Calculated properties

[HISS] InSbSe4 (space group P-1, #2) (remark: doubtful: it includes the strain energy of another functional's geometry): total energy with respect to the P2/m-ordered phase = -79.43 meV per atom
[GLLB-SC] Cd4SSe3 (space group Pmm2): electron effective mass = 0.11 m_e
[SevenNet-l3i5 (machine-learned potential)] Ir3NiCu2 (space group P4mm, #99): E_form = 0.06 eV atom⁻¹
[TASK] YScCu2O4 (space group P-3m1, #164), (0001) biaxial strain, ε = -1.2%: calculated lowest direct bandgap = 3.264 eV
[rVV10] C6H8N2O2 (space group P21/c, #14), (010) biaxial strain, ε = -2%: average volume per atom = 8.2 Å^3/atom; vs observed: unstrained C6H8N2O2 (P21/c): volume = 8.64 Å³/atom (173 K, diffraction)
[DFT (PBEsol)] WMo2Co (space group R-3m, #166): magnetic moment = 0.21 μB/atom
[DD-r2SCANH] Al2PAs (space group Pmn21): calculated lowest direct bandgap = 2.536 eV
[DFT (PBEsol)] Cu3Ni (space group P63/mmc, #194): average volume per atom = 11.1 Å^3/atom
[MACE-MPA-0 (machine-learned potential)] Mn4GaGe3 (space group R3, #146): arithmetic mean of the Voigt and Reuss shear moduli = 69.26 GPa, VRH-averaged elastic modulus E = 171.9 GPa, elastic constant C11 = 203.6 GPa, elastic constant C12 = 65.23 GPa, elastic constant C13 = 66.71 GPa, elastic constant C33 = 192.8 GPa
[vdW-DF-C09] MoCoGe (space group P63/mmc, #194), at p = 6 GPa (remark: doubtful: it includes the strain energy of another functional's geometry): ΔH relative to Pnma = 76.10 meV per atom
[LAK] Sc6AsN5 (space group P31m, #157): average volume per atom = 16.4 Å^3/atom
[r2SCAN+rVV10] Sn2Te3 (space group R-3m, #166), (0001) biaxial strain, ε = +1.5% (remark: doubtful: it relaxed to a cell whose proportions differ from the given one's by over 8%): DOS within ~0.2 eV of EF = 0.209 states/eV per atom, energy difference ΔE with respect to the unstrained lattice = 3.639 meV per atom, average in-plane stress (tensile positive) = 1.123 GPa
[DFT (r2SCAN)] Mo5Ru3Ni2 (space group Cm, #8), at p = 10 GPa: average volume per atom = 13.5 Å^3/atom
[DFT (PBEsol)] Mo5Ge (space group Cmmm, #65) (remark: doubtful: the average over energy may be far from the value at the Fermi level itself, and can even change the other way): DOS within ~0.2 eV of EF = 0.824 states/eV per atom
[MACE-MPA-0 (machine-learned potential)] La2TbAg (space group I4/mmm): arithmetic mean of the Voigt and Reuss shear moduli = 21.18 GPa, VRH-averaged elastic modulus E = 53.41 GPa, elastic constant C11 = 64.77 GPa, elastic constant C12 = 23.68 GPa, elastic constant C13 = 27.10 GPa, elastic constant C33 = 51.29 GPa
[EAM (force field)] ZrNi2Al5 (space group I4/mmm, #139) (remark: doubtful: it relaxed to a cell whose proportions differ from the given one's by over 8%): average volume per atom = 16.0 Å^3/atom
[DFT (PBEsol)] CuPt-ordered In2PAs: arithmetic mean of the Voigt and Reuss shear moduli = 29.02 GPa, VRH-averaged elastic modulus E = 75.06 GPa, total energy with respect to the P3m1 structure = -6.40 meV per atom, Poisson's ratio νH in the Hill approximation = 0.293, calculated Vickers hardness (empirical relation) = 4.382 GPa, speed of sound (longitudinal, polycrystalline) = 4.368 km s⁻¹
[PET-MAD-S 1.6 (machine-learned potential)] PtPd2Cu (space group P4/mmm, #123): E_form = -0.11 eV atom⁻¹
[PBEsol+D3(BJ)] calcium orthogermanate (Ca2GeO4) (space group Ama2, #40): calculated band gap = 3.53 eV
[AM05] Ru13Sn3 (space group Pm-3m, #221): DOS within ~0.4 eV of EF = 1.581 states/eV per atom, degree of spin polarisation around EF = -2.63 %, highest spin moment of any atom = 1.381 Bohr magnetons
[EAM (force field)] ZrNi7 (space group P-6m2): arithmetic mean of the Voigt and Reuss shear moduli = 61.44 GPa, VRH-averaged elastic modulus E = 163.3 GPa, elastic constant C11 = 264.9 GPa, elastic constant C12 = 132.8 GPa, elastic constant C13 = 91.98 GPa, elastic constant C33 = 272.1 GPa
[r2SCANh] Bi2Pb2O7 (space group Fd-3m, #227): calculated band gap = 2.95 eV
[hybrid DFT (HSE06)] Sc6Zn7 (space group R-3m, #166): average volume per atom = 18.7 Å^3/atom
[DFT (r2SCAN)] Cs3TcO4 (space group I-42m, #121) (remark: doubtful): harmonic mean of the directional hole effective masses = 4.329 m_e